First-principles data

barium zirconium tin oxide (Ba2ZrSnO6) (P4/mmm), pressurized to 6 GPa; PBE; lattice constant a 5.864 Å; lattice constant c 4.176 Å; density 6.713 g/cm³; mean distance to the nearest neighbour 2.245 Å; shortest distance from Sn to its first shell of neighbours 2.065 Å; longest distance from Sn to its first shell of neighbours 2.088 Å
magnesium tin oxide (Mg6SnO7) (R-3m); MACE-MPA-0 (machine-learned potential); volume 10.6 Å³/atom
FO4Pb3V (I4/mcm); PBE+U; volume 16.0 Å³/atom
niobium vanadium oxide (NbVO4) (I4_1md), in the TiVO4 lattice; revPBE; computed band gap 0.00 eV
HfPtS2Te2, ultrathin sheet, +3% in-plane uniaxial strain perpendicular to the shortest lattice vector, other dimensions fixed; PBEsol (remark: doubtful); ionization energy 3.92 eV
SSb2Te2, ultrathin sheet; PBE; mean in-plane Young's modulus of the sheet 45.91 N/m
sodium barium bismuth phosphide (Na3Ba3BiP2) (P-6); PBEsol; volume 30.3 Å³/atom
titanium chromium nitride (Ti2CrN3) (P-3m1); WC; net moment 0.39 μB/atom
GaGeScSe4 (I-4m2); PBEsol; volume 22.0 Å³/atom
ordered Hf0.5Zr0.25Ti0.25O2 (P-42m), +0.75% uniaxial strain parallel to [100]; PBEsol; energy relative to the unstrained cell 0.535 meV/atom; uniaxial stress, positive in tension 2.370 GPa
yttrium scandium aluminum oxide (Y2ScAlO6) (Fm-3m); PBE; hole mass (harmonic mean over directions) 0.835 m_e
K2NiF4-type O4Sr2Ti, under biaxial strain of -2% in the (110) plane; PET-OMat-S (machine-learned potential); volume 13.6 Å³/atom; vs observed: unstrained O4Sr2Ti (I4/mmm): volume = 13.58 Å³/atom (diffraction)